First-principles data

- Sb₂OS₂ (Pnma): r²SCAN+D4 ΔEf -0.63 eV per atom
- TlSbO₃ (R3̄): rev-vdW-DF2 ΔEf -1.32 eV per atom
- LiFe2VO6 (R3): r²SCAN+U ΔEf -1.97 eV per atom
- LiMnVI6 (P312): r²SCAN+U+rVV10 ΔEf -0.80 eV per atom
- K₂LiScH₆ (Fm3̄m): r²SCAN ΔEf -0.39 eV per atom
- LiRh₂Si₂ (I4/mmm): GGA-PBE ΔEf -0.71 eV per atom
- Cs3W2I9 (R3m): r²SCAN+rVV10 ΔEf -0.81 eV per atom
- Ti₂N (R3̄m): r²SCAN ΔEf -1.37 eV per atom; vs measured: Ti2N (P42/mnm): formation enthalpy -397.4 kJ/mol (handbook value quoted as experimental)
- HfCuGe (I4/mmm): r²SCAN ΔEf -0.55 eV per atom
- YbPO₄ (Cmcm): r²SCAN ΔEf -3.00 eV per atom; vs measured: YbPO4 (I41/amd): formation enthalpy -1937 kJ/mol (powder, 298 K, oxide-melt drop solution calorimetry)
- CsFeO₄ (P1̄): r²SCAN+U ΔEf -1.17 eV per atom
- K₃Cu₈Se₆ (C2/m): GGA-PBE ΔEf -0.46 eV per atom
- LiOs₂P₂ (I4/mmm): GGA-PBE ΔEf -0.41 eV per atom
- CmSbBr6 (R3): r²SCAN+rVV10 ΔEf -1.32 eV per atom
- Rb₅Pd₂Cl₉ (C2/m): r²SCAN+rVV10 ΔEf -1.72 eV per atom
- Mg₃B₂ (P6₃/mmc): r²SCAN ΔEf -0.09 eV per atom
- KLa₂IrO₆ (P2₁/c): r²SCAN ΔEf -2.42 eV per atom
- LiNbO3-type LiTaO₃: HSE06 ΔEf -2.80 eV per atom; vs measured: formation enthalpy -1419.2 kJ/mol (hexagonal, 298 K)
- Co₂VO₅ (P1̄): r²SCAN ΔEf -1.80 eV per atom
- Rb3Sb2Br9 (P-3m1): r²SCAN+rVV10 ΔEf -1.27 eV per atom
- Bi₂HfO₄F₂ (I4/mmm): HSE06 ΔEf -2.35 eV per atom
- SrCaPt₂ (Cmcm): GGA-PBE ΔEf -0.77 eV per atom
- Na₃Co₄S₈ (P3̄m1), no spin: r²SCAN ΔEf -0.74 eV per atom
- Li4PbO4 (P-43m): HSE06 ΔEf -1.57 eV per atom